Compound  Space group  System  measured  Theory  Mean atomic volume [Å3/atom]
Al3 N8 Ti5  #12  -  -  PET-OMat-S (machine-learned potential)  9.2
ordered W<sub>0.5</sub>Mo<sub>0.5</sub>N  #156  -  -  PET-MAD-S 1.6 (machine-learned potential)  10.1
graphite (C)  #194  (0001) in-plane biaxial strain of -1%  unstrained C (P63/mmc): volume 8.82 Å³/atom (diffraction)  GFN1-xTB (tight binding)  8.4
RuIr  P4/mmm  +2.25% biaxial strain in the (001) plane  -  GGA-PBE  14.5